First-principles data

HSEsol gives SrFe2ZrO6 [P4/mmm, no. 123] a magnetization M of 0.43 μ_B/atom.
mBEEF gives MnCo5 [Cmmm, no. 65] a magnetization M of 2.00 μ_B/atom.
In experiments on unstrained SrFeO3 (Pm-3m), the saturation moment per atom is 0.7 μB (in a saturating field, 4 K, pulsed-field magnetization along [111]). DFT-r2SCAN predicts that cubic perovskite SrFeO3 [Pm-3m, no. 221] ((001) plane strained biaxially by +2%, remaining dimensions unchanged) has a magnetization M of 0.80 μ_B/atom.
DFT-r2SCAN gives VPtSSe3 [P3m1, no. 156] a magnetization M of 0.20 μ_B/atom.